DFT results

Formula, Symmetry, System, experimental value, Theory, Remark, Result
Ir2Pd2SbAs, P4mm, -, -, SevenNet-l3i5 (machine-learned potential), -, stiffness matrix element C11 190.8 GPa; stiffness matrix element C12 123.7 GPa; stiffness matrix element C13 124.9 GPa; stiffness matrix element C33 241.9 GPa; stiffness matrix element C44 -21.51 GPa
Sc2Ti2CdSb, I4mm, -, -, PBEsol+DMFT, -, largest long-lived d-shell local moment in the paramagnetic state 0.626 μ_B; max. d-shell μ_inst 1.788 μ_B; quasiparticle mass enhancement 1.350
Pt4Cu2InGa, P4/mmm, -, -, PET-MAD-S 1.6 (machine-learned potential), -, E_f -0.4 eV/atom
KZnInCl6, P312, -, -, SevenNet-0 (machine-learned potential), -, volume per atom 29 Å³/atom
LuNi5, P6/mmm, +2% uniaxial strain along [0001], -, PBEsol, -, DOS within ~0.2 eV of E_F 1.063 states/eV per atom; spin polarization near the Fermi level -22.20 %; highest spin magnetic moment among all atomic sites 0.352 μ_B; energy relative to the unstrained structure 4.566 meV/atom; longitudinal stress in uniaxial tension (+) or compression (−) 5.619 GPa
B6NSb5, Pmm2, -, -, r2SCAN, -, volume per atom 16 Å³/atom
Ta3NbCo8Ga4, Pm-3m, spins alternating (110) planes, -, r2SCAN, -, total magnetic moment per atom 0.0 μ_B/atom
MgY2SnO6, P-6m2, -, -, PBEsol, -, calculated lowest direct band-gap energy E_dir 1.140 eV
HfVNi4, Pmmn, -, -, HSE06, -, calculated energy band gap 0.0 eV
MoZrTi2O8, P422, -, -, PBEsol, -, R at 589 nm 21.30 %; refractive index at a wavelength of 589 nm 2.697; extinction coefficient κ (λ = 589 nm) 0.200; refractive index at a wavelength of 193 nm 2.453; extinction coefficient κ (λ = 193 nm) 2.124
Au3Cu, P63/mmc, -, Au3Cu (Pm-3m): volume 17.07 Å³/atom (diffraction), rMS-RPBEl, -, volume per atom 16 Å³/atom
CrPd3As2, Ibam, -, -, PBEsol, -, total magnetic moment per atom 0.3 μ_B/atom
SrZrO3, Pnma, +3% biaxial strain in the (100) plane, -, GLLB-SC, doubtful, hole effective mass (harmonic mean over directions) 3.365 m_0
Co2Ag2Cu3, Cm, -, -, PBEsol, -, volume per atom 13 Å³/atom
RbK4LiAs2, R-3m, -, -, MACE-MPA-0 (machine-learned potential), -, shear modulus (VRH average) 7.25 GPa; Hill-averaged Young's modulus 18.70 GPa; stiffness matrix element C11 31.97 GPa; stiffness matrix element C12 12.05 GPa; stiffness matrix element C13 4.36 GPa; stiffness matrix element C33 28.99 GPa
Mg2Zn3Se5, Imm2, -, -, SevenNet-0+D3(BJ) (machine-learned potential), -, volume per atom 24 Å³/atom
Ir2VAl, Fm-3m, -, -, PET-OMat-S (machine-learned potential), -, stiffness matrix element C11 48.59 GPa; stiffness matrix element C12 317.9 GPa; stiffness matrix element C44 108.5 GPa
SrCaFeN2, C2/m, "-2.25% uniaxial strain along [100], other dimensions held", -, AK13, -, total magnetic moment per atom 0.0 μ_B/atom
HfTiZrS3Se3, R3, -, -, TASK, -, calculated energy band gap 0.9 eV
Sc2Ti2BiSb, I4mm, -, -, PET-MAD-S 1.6 (machine-learned potential), -, volume per atom 22 Å³/atom
Cu4MgCd3Bi4, P-43m, -, -, PET-OMAD-S (machine-learned potential), -, E_f 0.0 eV/atom
21R-SiC, -, at 6 GPa, "SiC (21R, R3m) at ambient pressure: a = 3.073, c = 52.78 Å (300 K); SiC (phase not stated) at ambient pressure: density 3.16 g/cm³ (ceramic, 293 K, sintered)", r2SCAN, -, cell length a 3.052 Å; lattice parameter c 52.41 Å; theoretical density 3.307 g/cm³; average nearest-neighbour interatomic distance 1.869 Å; minimum first-shell coordination distance d_min of C 1.868 Å; longest C–neighbour distance in the first coordination sphere 1.877 Å
Zn2SSe, P-4m2, -, -, GW (G0W0@PBE), -, calculated energy band gap 2.6 eV
Cu9Zn2, C2/m, -, -, PBEsol, -, DOS within ~0.4 eV of E_F 0.293 states/eV per atom
Ti2Mn2Co2AlGe, P-4m2, -, -, PET-OMat-S (machine-learned potential), -, E_f -0.5 eV/atom
CaSnI4, C2/m, -, -, rev-vdW-DF2, -, volume per atom 41 Å³/atom
SnPt4S3Se7, P3m1, -2.25% biaxial strain in the (0001) plane, -, HSE06+D3, -, calculated lowest direct band-gap energy E_dir 1.430 eV; energy relative to the unstrained structure 12.76 meV/atom; mean in-plane stress σ_∥ (positive = tensile) -4.232 GPa
Sc2TiInO6, R3, at 2 GPa, -, PBEsol, -, volume per atom 12 Å³/atom
TiTaCo, Fmmm, +4.5% biaxial strain in the (010) plane, -, EAM (force field), -, energy relative to the unstrained structure 37.35 meV/atom; mean in-plane stress σ_∥ (positive = tensile) 8.114 GPa
Au2AgCu2Sn2, C2/m, -, -, r2SCAN, -, theoretical density 11.25 g/cm³; average nearest-neighbour interatomic distance 2.632 Å; cell length a 10.15 Å; b-axis length 4.387 Å; lattice parameter c 5.865 Å; conventional unit cell angle β 101.7 °
Ag12AuSb3, Fmm2, -, -, PET-MAD-S 1.6 (machine-learned potential), without LO-TO splitting, highest-frequency Γ mode without LO–TO splitting 143 cm⁻¹
In4SSe5, C2/m, -, -, r2SCAN, -, DOS within ~0.2 eV of E_F 0.068 states/eV per atom